cubic Co2Np in Fd-3m, +2.25% biaxial strain in the (001) plane, other dimensions held
functional: DFT-PBEsol
density of states within about 0.2 eV of the Fermi level: 2.577 states/eV per atom
largest spin moment on one atom: 0.000 μB
energy relative to the unstrained cell: 41.91 meV/atom
mean in-plane stress, positive in tension: 14.27 GPa
experiment: unstrained Co2Np (cubic Laves phase (MgCu2 type), Fd-3m): ordered moment = 0.5 μB (for Np, neutron diffraction or Mössbauer)

Zr2S3 in C2/m, -2.25% uniaxial strain along [100], other dimensions held
functional: DFT-PBEsol
density of states within about 0.2 eV of the Fermi level: 0.431 states/eV per atom
energy relative to the unstrained cell: 5.448 meV/atom
uniaxial stress, positive in tension: -3.981 GPa

orthorhombic Mn5Ni in Amm2, +2% uniaxial strain along [010]
functional: DFT-r2SCAN
density of states within about 0.2 eV of the Fermi level: 1.262 states/eV per atom
energy relative to the unstrained cell: 3.542 meV/atom
uniaxial stress, positive in tension: 5.432 GPa

rhombohedral AgIr2LiO6 in R3, +2% uniaxial strain along [11-20]
functional: DFT-r2SCAN
density of states within about 0.2 eV of the Fermi level: 0.635 states/eV per atom

tetragonal AgHfW in P4/nmm, on the lattice of HfTaAg
functional: DFT-r2SCAN
density of states within about 0.2 eV of the Fermi level: 0.434 states/eV per atom

orthorhombic CuSe2Sr in Cmcm
functional: AM05
density of states within about 0.2 eV of the Fermi level: 0.142 states/eV per atom

trigonal AsSiTa in P3_112
functional: DFT-r2SCAN
remark: doubtful: the average over energy may be far from the value at the Fermi level itself, and can even change the other way
density of states within about 0.2 eV of the Fermi level: 0.415 states/eV per atom

TaCrSi3C5 in P3m1
functional: DFT-PBEsol
density of states within about 0.2 eV of the Fermi level: 0.295 states/eV per atom
spin polarisation near the Fermi level: 53.06 %
largest spin moment on one atom: 1.493 μB

tetragonal CaCuSe4Zn2 in I-42m
functional: DFT-PBEsol
remark: doubtful: the average over energy may be far from the value at the Fermi level itself, and can even change the other way
density of states within about 0.2 eV of the Fermi level: 0.933 states/eV per atom

hexagonal Fe2GaLa in P6_3/mmc
functional: DFT-HSE06
density of states within about 0.2 eV of the Fermi level: 0.346 states/eV per atom
spin polarisation near the Fermi level: 25.37 %
shear modulus (Hill average): 41.91 GPa
Young's modulus (Hill average): 104.3 GPa
elastic constant C11: 160.6 GPa
elastic constant C12: 45.45 GPa

cubic Co3V in Pm-3m, +2.4% biaxial strain in the (001) plane
functional: MS2
density of states within about 0.2 eV of the Fermi level: 0.549 states/eV per atom
mean Fermi velocity: 3.088 10⁵ m/s

Co4NiCu5 in P3m1
functional: vdW-DF-C09
density of states within about 0.2 eV of the Fermi level: 0.818 states/eV per atom
spin polarisation near the Fermi level: -57.56 %
largest spin moment on one atom: 1.573 μB

VCrP in P-62m, on the lattice of TiCrP
functional: DFT-r2SCAN
density of states within about 0.2 eV of the Fermi level: 0.911 states/eV per atom

Ni2Au in P-3m1, on the lattice of Rh2Au
functional: r2SCAN-L
density of states within about 0.2 eV of the Fermi level: 1.140 states/eV per atom
mean Fermi velocity: 2.934 10⁵ m/s
spin polarisation near the Fermi level: -69.83 %
largest spin moment on one atom: 0.761 μB

Zr5Ru4In in P4/mmm, +2.4% uniaxial strain along [100]
functional: DFT-HSE06
remark: doubtful
density of states within about 0.2 eV of the Fermi level: 0.200 states/eV per atom

Hf3Ta3Si4 in Amm2, +1% uniaxial strain along [100]
functional: OFR2
density of states within about 0.2 eV of the Fermi level: 0.300 states/eV per atom

cubic La3RuSn in Pm-3m
functional: DFT-r2SCAN
density of states within about 0.2 eV of the Fermi level: 0.508 states/eV per atom

orthorhombic Nb5Pb in Cmmm
functional: DFT (LDA)
density of states within about 0.2 eV of the Fermi level: 0.864 states/eV per atom

hexagonal Co3Mn in P6_3/mmc, on the lattice of WCo3
functional: DFT-PBEsol
remark: doubtful
density of states within about 0.2 eV of the Fermi level: 1.398 states/eV per atom
spin polarisation near the Fermi level: -57.83 %
largest spin moment on one atom: 2.687 μB
experiment: unstrained Co0.75Mn0.25 (alloy, Fm-3m): ordered moment = 0.6 μB (for Co, average moment)

Ti3NbC2N2 in R-3m, at 6 GPa
functional: DFT-r2SCAN
density of states within about 0.2 eV of the Fermi level: 0.356 states/eV per atom

rhombohedral Co2MgRhSc4 in R-3m, on the lattice of Sc4RhCo2Zn
functional: DFT-PBEsol
density of states within about 0.2 eV of the Fermi level: 0.447 states/eV per atom

tetragonal Co2NiTa in I-4m2, +1.5% shear strain between [100] and [001]
functional: SOGGA
density of states within about 0.2 eV of the Fermi level: 0.855 states/eV per atom
mean Fermi velocity: 2.270 10⁵ m/s
spin polarisation near the Fermi level: -50.02 %
largest spin moment on one atom: 0.960 μB

monoclinic CoCu2IrNi2 in C2/m, on the lattice of CoIrPt2Cu2
functional: DFT-PBEsol
density of states within about 0.2 eV of the Fermi level: 1.270 states/eV per atom
spin polarisation near the Fermi level: -53.94 %
largest spin moment on one atom: 1.877 μB

monoclinic Rh7Sn3 in C2/m, at 6 GPa
functional: TASK
density of states within about 0.2 eV of the Fermi level: 0.557 states/eV per atom